Simulation summary

| crystal | space group | system | expt. | functional | cell volume per atom [Å3/atom] |
|---|---|---|---|---|---|
| Sc3Nb3Bi2 | #38 | under 2 GPa | - | PBE | 20.8 |
| Ge4SSe2Te | Pm | - | - | rev-vdW-DF2 | 24.1 |
| PbMn3O7 | #11 | - | - | PBE+U | 11.8 |
| Cu2PdSn | #11 | under biaxial strain of -1% in the (001) plane | - | PET-OMAD-S (machine-learned potential) | 14.4 |
| Si3N2P2 | #11 | - | - | PBEsol | 14.3 |
| Li2CoGeO4 | #10 | +1% uniaxial strain parallel to [010] | - | PBE | 9.3 |
| MgZnO2 | R-3m | - | - | LDA | 9.2 |
| CdZnTe2 | #160 | - | - | PBEsol | 30.7 |
| Sn2Mo2SSe7 | #156 | - | - | LDA | 21.6 |
| Rb3TiF7 | #127 | - | volume = 18.28 Å³/atom (diffraction) | PET-MAD-S 1.6 (machine-learned potential) | 17.5 |
| InGaPAs | #156 | - | - | PBE | 25.1 |
| Ba2CaWO6 | Fm-3m | -1.6% biaxial strain in the (001) plane | unstrained Ba2CaWO6 (I4/m): volume = 14.76 Å³/atom (diffraction) | PBEsol | 14.4 |